Computed values

rhombohedral Sn4As3 (R-3m) by r2SCAN → lattice constant a 4.111 Å, lattice constant c 36.438 Å [measured: a = 4.087, c = 36.045 Å (X-ray diffraction)]